{"compound": "scandium tantalate", "space_group": "#7", "method": "DFT (LDA)", "cell volume per atom [Å³ per atom]": 10.4}
{"compound": "PbSiC2", "space_group": "P-4m2", "system": "on the lattice of SnSiC2", "method": "DFT-HSE06", "calculated minimum direct energy gap [eV]": 2.290}
{"compound": "PbZnS2", "space_group": "#187", "method": "r2SCAN+rVV10", "calculated energy gap [eV]": 0.50}
{"compound": "L10 iron platinum", "space_group": "#123", "method": "revTPSS", "remark": "doubtful: it includes the strain energy of another functional's geometry", "energy relative to the CsCl-type phase [meV/atom]": -180.2}
{"compound": "Fe3Ni3C2", "space_group": "#5", "system": "under uniaxial strain of -4.5% in the [001] direction", "method": "PET-OMat-S (machine-learned potential)", "cell volume per atom [Å³ per atom]": 9.8}
{"compound": "PdNiSi2", "space_group": "Pmm2", "system": "-2.25% uniaxial strain along [001]", "method": "DFT-PBE", "remark": "doubtful", "energy relative to the unstrained structure [meV/atom]": 5.024, "σ (uniaxial, tension positive) [GPa]": -5.965}
{"compound": "Pb2Sn2S3Se", "space_group": "R3m", "system": "+5.4% shear strain between [0001] and [1-100]", "method": "DFT-PBE", "⟨d_NN⟩ [Å]": 2.847, "shortest Se–neighbor distance in the first coordination shell [Å]": 2.881, "longest Se bond length in the first coordination shell [Å]": 3.358}
{"compound": "Zr2P", "space_group": "#189", "method": "AM05", "DOS near E_F (about ±0.2 eV) [states/eV per atom]": 0.677}
{"compound": "defect chalcopyrite cadmium indium telluride", "experiment": "volume = 34.10 Å³/atom (diffraction)", "method": "DFT-PBEsol", "cell volume per atom [Å³ per atom]": 34.5}
{"compound": "CsRbHfF6", "space_group": "#156", "system": "uniaxially strained by +3% along [11-20], zero transverse strain", "method": "HSE06@PBE", "calculated energy gap [eV]": 9.07}
{"compound": "WReSe3Te", "space_group": "P3m1", "method": "rev-vdW-DF2", "density [g/cm³]": 9.289, "⟨d_NN⟩ [Å]": 2.571, "a-axis length [Å]": 3.413, "c-axis lattice parameter [Å]": 13.02, "mean distance between the rhenium site and the 6 closest atoms [Å]": 2.526}
{"compound": "K2PtC2", "space_group": "#164", "system": "-2% isotropic strain within the (0001) plane", "method": "DFT-PBEsol", "remark": "doubtful: the differences between the cells may be largely numerical noise or rounding", "electron band mass [m_e]": 0.24}
{"compound": "tetradymite-type Sb2SeTe2", "space_group": "#166", "system": "+2% (0001) biaxial strain, out-of-plane dimension fixed", "method": "PBE+D3(BJ)", "energy relative to the unstrained structure [meV/atom]": 7.489, "average in-plane normal stress (+ tensile, − compressive) [GPa]": 1.965}
{"compound": "MgZn6O7", "space_group": "#12", "system": "under uniaxial strain of -2.4% in the [010] direction", "method": "MACE-MPA-0+D3(BJ) (machine-learned potential)", "energy relative to the unstrained structure [meV/atom]": 3.991, "σ (uniaxial, tension positive) [GPa]": -5.406}
{"compound": "CsF", "space_group": "F-43m", "experiment": "CsF (Fm-3m): band gap = 10.0 eV", "method": "GW (G0W0 from LDA)", "calculated energy gap [eV]": 7.83}
{"compound": "LiYCr3O8", "space_group": "#156", "method": "PBE+U", "cell volume per atom [Å³ per atom]": 11.3}
{"compound": "ordered Ga0.5Al0.5P", "space_group": "#31", "method": "GFN1-xTB (tight binding)", "cell volume per atom [Å³ per atom]": 21.9}
{"compound": "Mn3PtO", "space_group": "P-4m2", "system": "+1.6% uniaxial strain along [110]", "method": "DFT-PBEsol", "σ (uniaxial, tension positive) [GPa]": 2.870}
{"compound": "Al2Rh", "space_group": "#123", "method": "DFT-PBEsol", "cell volume per atom [Å³ per atom]": 16.6}
{"compound": "TlGaPAs", "space_group": "#156", "method": "MACE-MPA-0 (machine-learned potential)", "cell volume per atom [Å³ per atom]": 25.8}
{"compound": "BaSrTi2O6", "space_group": "P4/mmm", "experiment": "Ba0.5Sr0.5TiO3 (alloy, Pm-3m): optical gap = 3.05 eV (film, spin-coated at 5500 rpm on Si, annealed at 850 C, Tauc plot from reflectance)", "method": "DFT (LDA)", "calculated energy gap [eV]": 1.72}
{"compound": "AlCu", "space_group": "#12", "method": "DFT-PBEsol", "DOS near E_F (about ±0.2 eV) [states/eV per atom]": 0.307, "Fermi-surface average of v_F [10⁵ m/s]": 9.636}
{"compound": "Co2InGe", "space_group": "#225", "method": "DFT-PBEsol", "cell volume per atom [Å³ per atom]": 13.3}
{"compound": "Na4AgF3Br2", "space_group": "#71", "system": "under uniaxial strain of -1% in the [010] direction", "method": "PET-MAD-S 1.6+D3(BJ) (machine-learned potential)", "energy relative to the unstrained structure [meV/atom]": 0.342, "σ (uniaxial, tension positive) [GPa]": -0.627}